crystal  symmetry  system  functional  result  measured
orthorhombic Fe2SnPb  Imm2, No. 44  -  DFT (r2SCAN)  formation enthalpy 0.2 eV atom⁻¹  -
orthorhombic W2MoSi6  C222, No. 21  -  DFT (PBEsol)  atomic volume 13 A^3/atom  -
H2HgNCl  Pmma  +0.5% uniaxial strain along [010]  GW (G₀W₀@HSE06)  calculated band-gap energy 5.1 eV  -
3C-AlN  -  +3.6% shear strain between [001] and [110]  M08-SO  calculated band-gap energy 7.1 eV  unstrained AlN (zincblende, F-43m): band gap 5.4 eV (0 K)
trigonal MgZn2O3  P3m1, No. 156  -  PET-OMAD-S+D3(BJ) (machine-learned potential)  atomic volume 12 A^3/atom  -
monoclinic ZrTe2  P21/m, No. 11  -  SCAN  atomic volume 29 A^3/atom  -
tetragonal Li2GeN2  I4/mmm, No. 139  -  PET-OMat-S (machine-learned potential)  lowest optical phonon frequency at Γ (imaginary shown as negative) 185.7 1/cm  -
orthorhombic VRuO4  Cmmm, No. 65  on the lattice of TaRuO4  DFT (r2SCAN)  average distance from each atom to its closest neighbor 1.993 Å; ⟨d_NN⟩ (V site, 6-fold coordination) 1.987 Å  -
rhombohedral HgCd3S4  R3m, No. 160  on the lattice of HgZn3S4  hybrid DFT (HSE06)  calculated band-gap energy 1.9 eV  -
tetragonal Ta2Se  P4/nmm, No. 129  -  rVV10  formation enthalpy -0.4 eV atom⁻¹  -
chalcostibite CuSbS2  -  -  PET-OMat-S+D3(BJ) (machine-learned potential)  average κ_L at 300 K 3.326 W m⁻¹ K⁻¹; isotropic average of the lattice thermal conductivity tensor at 300 K in the absence of isotopic disorder 3.339 W m⁻¹ K⁻¹  thermal conductivity 1.5 W/(m K) (300 K)
HgSnSe  Cmme  -  DFT (PBEsol)  N(E) within ~0.2 eV of E_F 0.134 states/eV per atom  -